Simulation summary

Compound, Symmetry, Theory, Remark, Result, experiment
Li2MgSiS4, Pnma, time-dependent LDA, -, energy of the dominant peak in the electron energy-loss spectrum from time-dependent DFT 18.0 eV, -
Pt2MgSr2, Immm, DFT-r2SCAN, -, magnetization M 0.0 μB/atom, -
TiHfSr2O6, P21/c, DFT-r2SCAN, -, high-frequency dielectric constant ε∞ 4.75; lowest zone-centre optical mode frequency 57 1/cm; highest optical phonon frequency for q → 0 including the nonanalytic term 827 1/cm; mean polar phonon frequency 152 1/cm, -
AcGeTe4, Pmn21, r2SCAN+D4, -, "smallest principal plasma frequency 0.23 eV; maximum directional plasma frequency ωp,max 5.91 eV; Fermi velocity (RMS average) 13.68 10⁵ m/s; resistivity scaling figure of merit ρ0 × λ 31.9 10⁻¹⁶ Ω m²; ρ × λ (best axis) 20.3 10⁻¹⁶ Ω m²; current spin polarisation (positive for majority spin) 0.0 %", -
KAuTe, Pmma, r2SCAN+rVV10, -, atomic volume 35 A^3/atom, KAuTe (P63/mmc): volume = 30.36 Å³/atom (diffraction)
Si2O9P2, C2/m, DFT-r2SCAN, without LO-TO splitting, highest phonon wavenumber at q = 0 (without LO–TO splitting) 1283 1/cm, -
Sc2La2SrO7, I4/mmm, "r2SCAN, of the electrons alone, at long wavelengths", -, optical index n 2.090; double refraction 0.023, -
MoAs2Te2, P3m1, r2SCAN+D4, -, minimum VB1–VB2 splitting over states near the VBM 0.66 eV; smallest principal effective mass of holes 1.44 m_0; mh* along the heaviest direction 4.60 m_0; separation ΔE between the top valence band and the next lower band at the hole band edge 0.94 eV; average in-plane mh* 1.44 m_0, -
Be2AuW2, P4/mbm, DFT-r2SCAN, -, mass per unit volume 15.39 g/cm^3; energy relative to the most stable decomposition products 312 meV atom⁻¹; atomisation energy per atom 5.27 eV per atom; N(EF) 0.43 per eV per atom, -
Li2PbSiO4, I-42m, DFT-HSE06, -, calculated direct gap Eg^dir 4.56 eV, -
NbH2, P63mc, DFT-r2SCAN, -, mass per unit volume 6.72 g/cm^3; energy relative to the most stable decomposition products 31 meV atom⁻¹; N(EF) 0.24 per eV per atom, -
CdK4As2, R-3m, r2SCAN+rVV10, -, lowest zone-centre optical mode frequency 38 1/cm; highest optical phonon frequency for q → 0 including the nonanalytic term 276 1/cm, -
CsCl3, R-3m, r2SCAN+rVV10, -, pressure coefficient of the mean refractive index 50.52 10⁻³ per GPa; maximum stress-optic constant C 75.6 per TPa; max. AOFM for longitudinal acoustic waves 132.7 10⁻¹⁵ s³/kg; largest Brillouin scattering figure of merit n⁷p²/ρv 1373.4 10⁻⁹ m² s/kg, -
InGa2Se3, C2/c, r2SCAN+rVV10, -, larger of the average electron and hole effective masses 0.36 m_0, -
ReRbO3, Pm-3m, DFT-r2SCAN, -, heat of formation -1.8 eV per atom, -
RbInTe2, I4/mcm, DFT-r2SCAN, -, high-frequency dielectric constant ε∞ 6.43, -
PbI2, Pn-3m, r2SCAN+rVV10, -, magnetization M 0.0 μB/atom, -
IrAl3, Pm-3n, DFT-r2SCAN, -, heat of formation -0.7 eV per atom, -
GaPdRh, Pnma, DFT-r2SCAN, -, lowest zone-centre optical mode frequency 76 1/cm; frequency of the highest optical mode at q = 0 neglecting LO–TO splitting 241 1/cm, -
Heusler InZrNi2, Fm-3m, "PBEsol, at 300 K with vibrations", -, atomic volume at room temperature with phonon contributions (PBEsol) 15.30 A^3/atom, -
KSbTe2, R-3m, r2SCAN+rVV10, -, min. optical phonon freq. 64 1/cm; highest optical phonon frequency for q → 0 including the nonanalytic term 170 1/cm, -
IrGe, Pnma, DFT-r2SCAN, -, atomic volume 16 A^3/atom, volume = 15.37 Å³/atom (diffraction)
CaSiB5, P4mm, DFT-r2SCAN, -, calculated band-gap energy 0.0 eV, -
BaTeS2, P-421m, DFT-r2SCAN, -, calculated direct gap Eg^dir 1.50 eV, -